MnAl2O4 spinel in Fd-3m; DFT (LDA); calculated Eg: 2.32 eV
BaGd2O5Zn in Pnma, orthorhombic; PBE+D3; calculated lowest direct bandgap: 2.79 eV
corundum-type V2O3 in R-3c; hybrid DFT (HSE06); C33: 355 GPa; C44: 97.8 GPa; C66: 100 GPa; vs experimental value: C33 = 336 GPa (high-temperature metallic phase, 273 K), C44 = 80 GPa (trigonal, single crystal, 293 K, ultrasonic)
Pd(IO3)2 in Pbca; PBE0; calculated lowest direct bandgap: 3.97 eV
NiAs-type PbPt; AM05; ΔEf: -0.18 eV/atom; vs experimental value: formation enthalpy = -69 kJ/mol (give or take 0.034, by direct synthesis calorimetry)
CaMn2O4 in Pbcm; rVV10; longitudinal elastic wave velocity: 6.56 km s⁻¹; transverse sound velocity vt: 3.81 km s⁻¹; Debye characteristic temperature: 558 K
monoclinic copper germanium sulphide in Cc, monoclinic, based on the r2SCAN crystal structure; HISS; calculated Eg: 1.67 eV; vs experimental value: band gap = 1.59 eV (exciton photoluminescence)
cubic scandium(III) oxide; vdW-DF-cx; average volume per atom: 11.8 Å³ per atom; vs experimental value: volume = 11.96 Å³/atom (diffraction)
TiOCl (titanium(III) oxide chloride) in Pmmn, orthorhombic; HSE06+D3; calculated Eg: 2.28 eV; vs experimental value: band gap = 1.8 eV (bulk)
ferroelectric lithium metatantalate; HSE06+D3; ΔEf: -2.82 eV/atom; vs experimental value: formation enthalpy = -1419.2 kJ/mol (hexagonal, 298 K)
spinel cadmium indium oxide; r2SCAN+D3; calculated Eg: 1.60 eV
orthorhombic osmium diboride; rVV10; average volume per atom: 9.4 Å³ per atom; vs experimental value: volume = 9.14 Å³/atom (diffraction)
Au in Fm-3m; r2SCAN+D4; C33: 178 GPa; C44: 29.5 GPa; C66: 29.5 GPa; vs experimental value: C44 = 42.4 GPa (fcc, single crystal, 300 K)
NdScO3 in Pnma; DFT-PBEsol (remark: 4f levels left out); calculated Eg: 4.36 eV; vs experimental value: NdScO3 (Pnma): band gap = 5.52 eV (film, ellipsometry)
Pd2Si in P-62m; PET-MAD (a learned potential that was trained on r2SCAN), at its own relaxed structure and not DFT's; ΔEf: -0.69 eV/atom; vs experimental value: formation enthalpy = -240 kJ/mol, or -0.828 eV/atom (298 K)
α-lanthanum(III) sulfide; optB86b-vdW; longitudinal elastic wave velocity: 4.96 km s⁻¹; transverse sound velocity vt: 2.69 km s⁻¹; Debye characteristic temperature: 306 K; vs experimental value: Debye temperature = 317 K (α)